Simulation summary

Ti2GeSi (space group P21/m), dilute Sb solute; r²SCAN; heat of solution of Sb 1.25 eV; heat of solution of Sb at saturation 1.25 eV; change of volume by one atom of Sb 8.6 Å³
Ba2Nd2Cu2Ti2O11 (space group P4/mmm), (112) surface; r²SCAN; surface energy 1.3 J/m²
AgCu₂Y₂ (space group Cmmm); r²SCAN; magnetic moment 0.0 μB per atom
Sn₈Ga₇Pt₈Os (space group F-43m); r²SCAN; density 11.12 g/cm³; energy above competing phases 97 meV/atom; cohesive energy 4.58 eV/atom; states at Fermi level 0.34 per eV per atom
Ba₃MgNb₂O₉ (barium magnesium niobate) (space group P-3m1); r²SCAN; volume 14 Å³ per atom; vs expt.: volume 13.64 Å³/atom (diffraction)
GaLiRb₂F₆ (space group R-3m); r²SCAN; formation energy -3.1 eV per atom
(130) HoTl₉Te₆ surface (space group I4/m); r2SCAN+rVV10 (remark: perhaps lowered by a distortion); surface energy 0.4 J/m²
Zr3S (space group Cmcm); r²SCAN; magnetic moment 0.0 μB per atom